DFT results

PET-OMAD-S+D3(BJ) (machine-learned potential) gives In3GaTeSe3 (P3m1, No. 156) a volume of 28 Å³/atom.

rev-vdW-DF2 gives the tungsten zirconium silicide W3Zr2Si4 (C2/m, No. 12) a volume of 16 Å³/atom.

GGA-PBEsol predicts that GaAl5N3P3 (P1, No. 1) has a volume of 15 Å³/atom.

GGA-PBEsol predicts that GaBNSb (Pmn21) has a volume of 15 Å³/atom.

GGA-PBEsol predicts that the copper aluminum indium oxide Cu3AlIn2O6 (C2/m, No. 12) has a volume of 12 Å³/atom.

MACE-MPA-0 (machine-learned potential) gives Mg2SnSiO6 (R3, No. 146) a volume of 10 Å³/atom.

Experiment gives V2O5 (Pmmn) a volume of 12.65 Å³/atom (diffraction). GGA-PBEsol gives shcherbinaite (V2O5) a volume of 12 Å³/atom.

LDA gives Ag3NbTe2S2 (Cmm2, No. 35) a volume of 27 Å³/atom.

r2SCAN+D3(BJ) predicts that Sn2GeSSe5 (Cm, No. 8) has a volume of 25 Å³/atom.

PET-OMat-S (machine-learned potential) gives SnSiGe2 (P-4m2, No. 115) a volume of 26 Å³/atom.

r²SCAN gives Ba2SrPt3Sb3 (R32) a volume of 29 Å³/atom.

As measured, HfSi (Pnma) has a volume of 16.97 Å³/atom (diffraction). GGA-PBEsol predicts that FeB-type HfSi (Pnma) has a volume of 17 Å³/atom.

Measurements on AuTe2I (Pmma) find a volume of 30.24 Å³/atom (diffraction). GGA-PBEsol predicts that AuTe2I (Pmma, No. 51) has a volume of 30 Å³/atom.

SevenNet-0 (machine-learned potential) predicts that YSc3O6 (R3) has a volume of 13 Å³/atom.

GGA-PBEsol predicts that the hafnium titanium nitride HfTi3N4 (C2/m, No. 12) has a volume of 10 Å³/atom.

As measured, Cs2O (R-3m) has a volume of 33.10 Å³/atom (diffraction). r2SCAN+D3(BJ)-ATM gives the cesium oxide Cs2O (Pnnm, No. 58) a volume of 32 Å³/atom.